Computed values

Compound & Symmetry & Case & Method & Remark & Result & measured \\
\hline
tetragonal YOCl & P4/nmm & (101) facet, 9.9 Å film & SCAN & doubtful: it includes the strain energy of another functional's geometry & surface energy 0.90 J/m2 & - \\
tetragonal LiAgO & I4/mmm & - & SevenNet-0 (machine-learned potential) & - & bulk modulus 50 GPa & - \\
trigonal Sn$_3$N$_4$ & P31c & C$_{N}$ defect (site 2 of 4), 1 in 16 & PBE & - & lattice parameter a 9.292 Å; lattice constant c 6.568 Å; average distance from the dopant site to its 3 nearest neighbors 2.122 Å; relative change in mean atomic volume 0.715 % & - \\
hexagonal PdSe & P6$_3$/mmc & (11$\bar{2}$0) facet, 3.9 Å film & PBE & - & ⟨d$_{NN}$⟩ 2.508 Å; separation of the film's two opposite outermost atomic planes 2.360 Å; minimum interatomic distance 2.508 Å & - \\
tetragonal Pt$_2$Cu$_2$Te$_3$S & I4/mmm & - & PBEsol & - & volume 19.0 Å³/atom & - \\
hexagonal Zr$_2$Ti$_3$Nb & P$\bar{6}$m2 & - & LAK & doubtful: it includes the strain energy of another functional's geometry & ΔE$_{mix}$ vs. P$\bar{6}$m2 ZrTi$_2$ and P$\bar{6}$m2 ZrNb$_2$ 8.342 meV per atom & - \\
trigonal ZrSe$_2$ & P$\bar{3}$m1 & Sb$_{Se}$ defect, under +0.75% of biaxial strain in the (0001) plane, 1 in 18 & SevenNet-0+D3(BJ) (machine-learned potential) & - & substitutional energy 1.88 eV & - \\
hexagonal LiZnSb & P6$_3$mc & (11$\bar{2}$0) facet, 8.7 Å film & LDA & - & ionization potential (IP) 4.21 eV & - \\
orthorhombic CsNa$_2$BO$_3$ & Pmmn & (100) facet, 14.7 Å film & PBE+D3(BJ) & - & CBM depth below vacuum 2.06 eV & - \\
monoclinic YScTa$_2$O$_8$ & P2 & V$_{Ta}$ (q = 0) defect (site 2 of 2), 24-atom cell, from the pure elements & PBE & doubtful: it includes the strain energy of another functional's geometry & formation energy E$_f$ 17.29 eV & - \\
LiLu2Pt & Fm-3m & - & PBEsol & - & volume 19.6 Å³/atom & - \\
rhombohedral InGaSe$_2$ & R3m & Sb$_{Se}$ defect (next to 3 In), 1 in 14 & PBE+D3(BJ) & - & substitutional energy 1.91 eV & - \\
bcc Fe & - & (001) facet, 12.7 Å film & r2SCAN & - & calculated E$_g$ 0.00 eV & bulk Fe (Im-3m): band gap 0 eV (a metal, no gap) \\
SrPtSi & P213 & - & PBE & - & density of electronic states g(E) within roughly 0.4 eV on either side of the Fermi level 0.263 states/eV per atom & - \\
monoclinic Al$_4$InAs$_3$Sb$_2$ & Cm & - & PBEsol+D3(BJ) & - & effective mass of electrons 0.36 mₑ & - \\
orthorhombic Rb$_2$S$_3$ & Cmc2$_1$ & (100) facet, 11.3 Å film & PBE+D3(BJ) & - & CBM depth below vacuum 2.62 eV & - \\
trigonal Si$_2$GeSn & P3m1 & Si$_{Ge}$ (q = 0) defect, 36-atom cell & PBEsol & - & average outward displacement of the defect's nearest neighbors -0.041 Å; maximum host-atom displacement 0.045 Å & - \\
As2Se3 & - & neutral As vacancy in a sheet, 30-atom cell & HSEsol & - & calculated ε(lowest unoccupied) − ε(highest occupied) 1.140 eV; cell spin magnetic moment 1 Bohr magnetons; maximum local spin moment 0.366 Bohr magnetons & - \\
monoclinic Pb$_3$ZrTi$_2$O$_9$ & Cm & Pb$_{Ti}$ (q = 0) defect (5-fold site), 30-atom cell & PBEsol & - & calculated largest energy gap near the Fermi level 2.083 eV; calculated ε(lowest unoccupied) − ε(highest occupied) 2.083 eV & - \\
VNbS4 & P-6m2 & neutral Nb vacancy, 24-atom cell, from the pure elements & PBE+D3(BJ) & - & formation energy E$_f$ 5.77 eV & - \\
trigonal In$_2$SeS & P3m1 & 2D sheet, 2 layers & PBE+D3(BJ) & - & cleaving energy 0.31 J/m2 & - \\
Mg2ZnO3 & P-3m1 & (10-10) surface, 5.2 Å film & MACE-MPA-0 (machine-learned potential) & - & surface energy 2.08 J/m2 & - \\
Cu2MnGeS4 & Pmn21 & - & MACE-MPA-0 (machine-learned potential) & - & volume 19.4 Å³/atom & - \\
ferroelectric LiTaO$_3$ & - & (11$\bar{2}$0) facet, 10.4 Å film & r2SCAN & doubtful: it includes the strain energy of another functional's geometry & surface energy 1.43 J/m2 & - \\